{"compound": "Tl2PdClBr3(010) surface", "space_group": "Amm2", "system": "t_film = 10.1 Å", "method": "mBEEF", "calculated smallest direct gap [eV]": 1.812}
{"compound": "calcium titanium tin oxide (Ca2Ti2SnO8)", "space_group": "C2/m", "system": "(110) surface plane, t_film = 15.8 Å", "method": "HSE06", "calculated smallest direct gap [eV]": 4.691}
{"compound": "Hf3Se4Te2", "space_group": "C2/m", "system": "sheet, 1 layer", "method": "HSE06+D3", "calculated smallest direct gap [eV]": 0.892}
{"compound": "tin sulfide (SnS)", "space_group": "P4/nmm", "system": "(001) surface plane, t_film = 5.7 Å", "method": "MVS", "calculated smallest direct gap [eV]": 1.863, "expt.": "bulk SnS (orthorhombic puckered-layer (Pmcn), Pnma): smallest direct gap = 1.28 eV (300 K, polarized reflection/transmission)"}
{"compound": "Rb2ZrBr6", "space_group": "Fm-3m", "system": "(111) surface, 6.1 Å film", "method": "HISS", "calculated smallest direct gap [eV]": 4.674}
{"compound": "HBiSe2O6", "space_group": "Cc", "system": "sheet, 2 layers", "method": "HSEsol+SOC", "calculated smallest direct gap [eV]": 4.083, "hole mass (harmonic mean over directions) [m_e]": 2.024}
{"compound": "cadmium tin telluride (CdSn4Te5)", "space_group": "I4", "system": "(110) surface plane, t_film = 13.9 Å", "method": "HSE12s", "calculated smallest direct gap [eV]": 0.882}
{"compound": "TlAsS2", "space_group": "P-1", "system": "nanosheet, 2 layers thick", "method": "HSE06", "calculated smallest direct gap [eV]": 2.097, "expt.": "bulk TlAsS2 (lorandite, P21/c): band gap = 2.25 eV (single crystal, polarized optical spectroscopy)"}
{"compound": "Sn2Mo2S5Se3", "space_group": "Cm", "system": "sheet, 2 layers", "method": "HSE06+D3", "calculated smallest direct gap [eV]": 0.717}
{"compound": "barium chromium oxide (BaCrO4)", "space_group": "Pnma", "system": "(100) surface plane, t_film = 13.5 Å", "method": "r²SCAN", "calculated smallest direct gap [eV]": 2.816, "expt.": "bulk BaCrO4 (Pnma): band gap = 2.6 eV"}
{"compound": "RbSrCl2Br(100) surface", "space_group": "P4/mbm", "system": "t_film = 11.4 Å", "method": "HSE06", "calculated smallest direct gap [eV]": 5.613}
{"compound": "bismuth aluminum telluride (BiAlTe3)", "space_group": "P2_1/m", "system": "(010) surface plane, t_film = 12.4 Å", "method": "HSE06", "calculated smallest direct gap [eV]": 1.621}